compound	symmetry	case	method	remark	result	measured
Ge2Si	I-4m2	biaxial ε∥ = +1%, (110) plane	PET-MAD-S 1.6 (machine-learned potential)	-	total energy per atom referenced to zero strain 1.665 meV per atom; ⟨σ∥⟩ (tension positive) 1.185 GPa	-
L10 PtZn	-	at 12 GPa	MS2	-	density of states within about 0.2 eV of the Fermi energy 0.209 states/eV per atom; ⟨vF⟩ 11.91 10⁵ m/s	-
hexagonal CsMgCl3	P63/mmc	+1.5% uniaxial strain along [0001]	GGA-PBE	-	mh* (harmonic average over directions) 2.377 m_e; total energy per atom referenced to zero strain 0.850 meV per atom; uniaxial stress (tension positive) 0.705 GPa	-
CdHgS2	P3m1	ordering with P3m1 symmetry, 50% of pairs unlike	GGA-PBEsol	-	E_rel (reference: P3m1 ordering, 33% unlike pairs) 0.416 meV per atom	-
IrMo2Al	P4/mmm	-	GGA-PBEsol	-	Debye temperature ΘD from the average sound velocity 417.8 K	-
chromium monoboride	Cmcm	-	GGA-PBEsol	-	V/N 8 A^3/atom	volume = 8.55 Å³/atom (diffraction)
CrRuO3	R3c	-	vdW-DF-cx	not the ground state	net magnetic moment μ 0.0 μB/atom	-
Nb3Co3B	Fd-3m	-	GGA-PBE	-	highest spin magnetic moment among all atomic sites 1.030 Bohr magnetons	-
HfCoPdSi2	I-4m2	-	GGA-PBEsol	-	ρ 9.387 g/cm^3; ⟨dNN⟩ 2.415 Å; lattice constant a 3.767 Å; lattice constant c 9.974 Å; mean bond length between the Pd site and its 8 nearest neighbours 2.493 Å	-
MoReS4	Pmma	ε_[010] = +3%, uniaxial	GGA-PBE	doubtful	density of states within about 0.4 eV of the Fermi energy 0.460 states/eV per atom	-
SiGe	Amm2	(100) plane strained biaxially by +2.4%, remaining dimensions unchanged	Tersoff (force field)	without LO-TO splitting	ω_max(Γ) 461 cm^-1	Si0.5Ge0.5 (diamond-type random alloy, Fd-3m): highest zone-centre phonon = 490 cm⁻¹ (film, 300 K, Raman scattering)
Mg4ZrTiO8	C2/m	ε_[001] = +1.5%, uniaxial	rigid-ion Morse (force field)	-	total energy per atom referenced to zero strain 1.914 meV per atom; uniaxial stress (tension positive) 3.510 GPa	-